Simulation summary

## MgKAs (space group #129)
r2SCAN+rVV10 with independent particles and r2SCAN+rVV10's gap, at long wavelengths results
long-wave birefringence by independent particles: 0.045
long-wave refractive index by independent particles: 2.57

## NaCl-type ZrAs
isotropic Eliashberg theory in r2SCAN results
superconducting temperature by isotropic Eliashberg theory in r2SCAN: 7.1 K

## PdBa (space group #225)
DFT-r2SCAN results
net moment: 0.00 μB per atom

## Sr2Cd2Zn (space group Immm)
DFT-r2SCAN results
share of sunlight that a flat surface absorbs: 34 %
plasmonic quality −ε1/ε2 at 350 nm: 0.60
reflectance at 350 nm: 49 %
transmittance of daylight through a film 10 nm thick: 43 %
contrast of the reflectance between polarisations at 350 nm: 22 points
ratio of the second-greatest to the greatest of the three principal plasma energies: 0.88

## KOH (space group #36)
DFT-r2SCAN results
volume: 13.6 Å³ per atom
experiment: KOH (P21/c): volume 14.04 Å³/atom (diffraction)

## PbBeGeO4 (space group R3)
DFT-r2SCAN results
volume: 13.8 Å³ per atom

## Pd2ScCa (space group #123)
r2SCAN, for the best-conducting or the mean polarisation results
remark: above a zero of ε1 at 3.15 eV that is too damped to count
energy of the lowest plasmon for the best-conducting or the mean polarisation: 10.27 eV

## L12 Ir3U
DFT-PBEsol results
volume: 16.0 Å³ per atom
experiment: volume 16.45 Å³/atom (diffraction)

## MgBa3Te2F4 (space group #119)
r2SCAN with independent particles and HSE06's gap results
electronic permittivity by independent particles: 4.07
Abbe number: 15.0
spread of the onset of absorption between polarisations: 0.16 eV
absorption coefficient at 589 nm: 0.00 per μm

## KH2AsO4 (space group #43)
r2SCAN+rVV10, at 0 K, by one route results
spontaneous polarisation: 6.9 μC/cm²
experiment: spontaneous polarisation 5 μC/cm² (maximum value, below Curie temperature)

## Mg6Ca2SrN6 (space group #162)
DFT-r2SCAN results
energy of formation: -0.93 eV per atom

## Mg4V3O14As (space group #8)
DFT-r2SCAN results
remark: without LO-TO splitting
top optical phonon: 988 cm⁻¹

## PtSrN (space group #131)
DFT-r2SCAN results
volume: 18.8 Å³ per atom

## Ba2MgCd3 (space group R-3m)
r2SCAN+rVV10 results
energy above competing phases: 36 meV/atom
states at Fermi level: 1.06 per eV per atom

## CaLa3P2Se2 (space group R-3m)
DFT-PBEsol results
logarithmic mean energy of the phonons that couple: 18.7 meV
product of λ and the phonons' mean square energy: 64 meV²

## LiScC2N4 (space group #12)
DFT-PBEsol results
energy of formation: -0.76 eV per atom